Simulation summary

crystal, space group, case, experiment, method, volume [Å³ per atom]
IrO2, P42/mnm, -, volume = 10.68 Å³/atom (diffraction), r²SCAN, 10.6
cubic K3Bi, -, at a pressure of 1.5 GPa, K3Bi (P63/mmc) at ambient pressure: volume = 45.17 Å³/atom (diffraction), MACE-MPA-0 (machine-learned potential), 36.5
rhombohedral GeC, R-3m, uniaxial strain ε = -1.2% along [0001], -, RPBE, 12.7
zinc-blende ZnSe, F-43m, -, volume = 22.76 Å³/atom (diffraction), PBE, 23.7
sphalerite-type CdTe, -, -, volume = 34.01 Å³/atom (diffraction), AM05, 34.7
KO3Br, R3m, +1.2% biaxial strain in the (0001) plane, unstrained KO3Br (R3m): volume = 16.95 Å³/atom (diffraction), r²SCAN, 16.9
rock-salt PbTe, -, -, volume = 33.90 Å³/atom (diffraction), PBE, 35.3
wurtzite ZnO, P63mc, at 8 GPa, "ZnO (P63mc) at ambient pressure: volume = 11.90 Å³/atom (293 K, diffraction)", Tersoff (force field), 11.2
face-centered cubic Pt, -, +1.2% isotropic strain within the (001) plane, unstrained Pt (Fm-3m): volume = 15.09 Å³/atom (diffraction), r²SCAN, 15.4
cubic CsNa3Cl4, Pm-3m, -, -, PBEsol, 29.4
cubic Li4Cl3F, Pm-3m, -, -, PBEsol, 14.5
cubic LiGa, Fd-3m, -, volume = 14.67 Å³/atom (diffraction), SevenNet-0 (machine-learned potential), 15.4
Cs2AgInCl6 double perovskite, -, -, "volume = 28.68 Å³/atom (213 K, diffraction)", PBEsol, 28.0
wurtzite CdO, -, -, CdO (Fm-3m): volume = 12.94 Å³/atom (diffraction), PET-OMAD-S (machine-learned potential), 16.2
half-Heusler ScNiBi, -, -, -, WC, 19.6
epsilon-ZrH2, I4/mmm, -, volume = 9.09 Å³/atom (diffraction), PBEsol, 8.9